First-principles data

r2SCAN+D4 run on P2S9 (P1) finished: energy of formation = -0.05 eV/atom
r2SCAN run on LiSc2AlSn2 intermetallic (Immm) finished: bulk modulus = 68 GPa
r2SCAN run on MgZrPt2 intermetallic (P4/mmm) finished: volume = 17.5 Å³/atom
r2SCAN run on BeIn2Te4 (beryllium indium telluride) (I-4) finished: net moment = 0.00 μB/atom
HSE06 run on Li5GeAs3 (Imm2) finished: computed least direct gap = 0.36 eV
a test of r2SCAN's magnetic order (no splitting calculated) run on Ca2BiIrO6 (calcium bismuth iridium oxide) (R-3) finished: mean altermagnetic splitting in HSE06 = 0.000 eV
r2SCAN run on Rb2KScF6 (P21/c) finished: volume = 18.2 Å³/atom; vs lab value: volume = 18.17 Å³/atom (150 K, diffraction)
r2SCAN+D4 run on La2CCl2 (P-3m1) finished: volume = 26.4 Å³/atom
r2SCAN run on SrPbScOsO6 (Cm) finished: density = 8.06 g/cm³, energy above competing phases = 2 meV/atom, cohesive energy = 5.72 eV/atom
r2SCAN+rVV10 run on Ni2BeBi intermetallic (P4/nmm) finished: energy of formation = -0.16 eV/atom
r2SCAN+rVV10 run on InSBr (P3m1) finished: volume = 26.1 Å³/atom
PBE run on BaLaScO4 (Cmcm) finished: density = 5.76 g/cm³, energy above competing phases = -1 meV/atom, cohesive energy = 6.51 eV/atom
r2SCAN+rVV10 run on α-quartz-type GaAsO4 finished: energy of formation = -1.69 eV/atom; vs lab value: formation enthalpy = -240.6 kcal/mol (298 K)
r2SCAN run on ReRu2B5 (rhenium ruthenium boride) (P-6m2) finished: density = 9.94 g/cm³, energy above competing phases = -2 meV/atom, cohesive energy = 6.78 eV/atom, states at Fermi level = 0.19 per eV per atom
r2SCAN run on YOs2Ir3 intermetallic (P6/mmm) finished: density = 16.76 g/cm³, energy above competing phases = 399 meV/atom, cohesive energy = 6.99 eV/atom, states at Fermi level = 0.80 per eV per atom
r2SCAN+rVV10 run on KCoO2 (P41212) finished: energy of formation = -1.47 eV/atom
HSE06 run on Cs2BeB2O5 (Imm2) finished: computed least direct gap = 5.26 eV
r2SCAN run on UAu2Bi6 intermetallic (R-3m) finished: volume = 32.3 Å³/atom
r2SCAN+U run on NbMoF6 (P4/mmm) finished: energy of formation = -2.86 eV/atom
LDA run on V2CoRu (Fm-3m) finished: net moment = 0.53 μB/atom
r2SCAN+rVV10 run on Na3Bi intermetallic (Fm-3m) finished: density = 4.30 g/cm³, energy above competing phases = 9 meV/atom, cohesive energy = 1.98 eV/atom; vs lab value: Na3Bi (hexagonal, P63/mmc): density = 3.7 g/cm³ (calculated density)
r2SCAN run on LiEuAlH6 (F-43m) finished: net moment = 0.78 μB/atom
r2SCAN run on EuIrGe2 (europium iridium germanide) (Cmcm) finished: energy of formation = -0.67 eV/atom
r2SCAN+U run on La2CrO4 (I4/mmm) finished: density = 6.37 g/cm³, energy above competing phases = 63 meV/atom